Computed values

formula; space group; system; experiment; theory; remark; result
HfPtSTe5Zr; No. 8; -; -; HSE06; doubtful: it includes the strain energy of another functional's geometry; formation energy -0.8 eV/atom
CoLuSi; No. 129; -; -; r²SCAN; without LO-TO splitting; highest zone-center phonon frequency 374 cm-1
BePb2SnTe4; No. 10; -; -; PBEsol; -; elastic Debye temperature 192.2 K
S2Se4SnZr2; No. 156; -; -; r2SCAN+D3(BJ); -; lowest optical phonon at the zone centre (negative if imaginary) 20.46 cm⁻¹
Ti5Ni3; P4/mmm; -; -; PET-OMat-S (machine-learned potential); without LO-TO splitting; highest zone-center phonon frequency 291 cm-1
CuIn2AsSe2; I-4m2; +1.5% biaxial strain in the (001) plane; -; PBEsol+SOC; without LO-TO splitting; highest zone-center phonon frequency 216 cm-1
Nb2Si2V; No. 127; -; -; r²SCAN; -; volume 15 Å³/atom
CuInSe2; No. 156; -; CuInSe2 (I-42d): volume 24.30 Å³/atom (293 K, diffraction); PET-OMAD-S (machine-learned potential); -; volume 24 Å³/atom
AuBa2ClO2; No. 166; (11-20) in-plane biaxial strain of -1%; -; r²SCAN; -; volume 26 Å³/atom
HfO6PbSc2; No. 146; -; -; optB88-vdW; -; hole mass (harmonic mean over directions) 8.061 m_e
F6GeKLi; No. 149; -; -; r²SCAN; without LO-TO splitting; highest zone-center phonon frequency 614 cm-1
Fe2Hf3Ni; No. 123; -; -; r²SCAN; -; formation energy -0.2 eV/atom
MnOsSi4; No. 123; -; -; r²SCAN; -; density of states within about 0.2 eV of the Fermi level 0.368 states/eV per atom
Cu2Mo; No. 227; -; -; r²SCAN; -; phonon-limited resistivity at 300 K 30 μΩ cm
Bi4SSe3Te2; No. 6; -; -; OFR2; -; mean electron effective mass 0.16 m_e
GeS; No. 36; -; GeS (Pnma): volume 20.48 Å³/atom (diffraction); rev-vdW-DF2; -; volume 21 Å³/atom
AlCu4Pt; No. 216; same cell size and shape as MgPtCu4; -; r²SCAN; -; "mean distance to the nearest neighbour 2.540 Å; mean distance from the Al site to its 16 nearest neighbours 2.848 Å"
B2 CoTi; -; sheared by +6.75% between the [001] and [110] axes; -; r2SCAN+rVV10; -; net magnetic moment 0.4 μB/atom
C4Nb2TaW; No. 156; -; -; PBEsol; -; "density of states within about 0.2 eV of the Fermi level 0.635 states/eV per atom; shear modulus (Hill average) 154.5 GPa; Young's modulus (Hill average) 399.0 GPa; elastic constant C11 542.7 GPa; elastic constant C12 193.4 GPa; elastic constant C13 158.4 GPa"
Ba3S2Se; No. 164; -; -; HISS+SOC; -; theoretical smallest direct gap 3.260 eV
CsInC2S6; R-3; -; -; PBEsol; -; "elastic constant C13 14.30 GPa; elastic constant C33 37.36 GPa; elastic constant C44 4.87 GPa; Poisson's ratio (Hill average) 0.313; longitudinal speed of sound in a polycrystal 3.531 km/s; transverse speed of sound in a polycrystal 1.842 km/s"
O3SrTi; No. 148; (10-10) in-plane biaxial strain of -1.5%; unstrained O3SrTi (Pm-3m): band gap 3.2 eV (bulk); HISS; -; theoretical band gap 6.1 eV
CdINaTe; No. 160; -; -; PBEsol; -; formation energy -0.8 eV/atom
Y2BiO2; I4/mmm; +4.5% uniaxial strain along [100], other dimensions held; -; PBEsol; without LO-TO splitting; highest zone-center phonon frequency 510 cm-1
In2AlN3; P63mc; -; -; evGW0@r2SCAN; doubtful: differences from other cells or methods may come from unequal k-meshes, smearings or other settings; theoretical band gap 1.2 eV
Ga2GeMgN4; No. 121; uniaxial strain ε = -1% along [001]; -; HSE06; -; "theoretical smallest direct gap 3.430 eV; energy relative to the unstrained cell 0.476 meV/atom; uniaxial stress, positive in tension -1.302 GPa"
BiCa2O6Sc; No. 146; -; -; LDA; -; hole mass (harmonic mean over directions) 2.813 m_e
NSnZr2; No. 160; -; -; LDA+SOC; -; theoretical band gap 0.0 eV
β1-AlCu3; -; -; -; mBEEF; -; theoretical band gap 0.0 eV
AlHRbSb; No. 156; -; -; HSE06; -; theoretical band gap 2.4 eV
IrLu2Ni3; No. 166; -; -; HSE06; -; volume 15 Å³/atom
HgSSeZn; No. 186; -; -; r²SCAN; without LO-TO splitting; highest zone-center phonon frequency 323 cm-1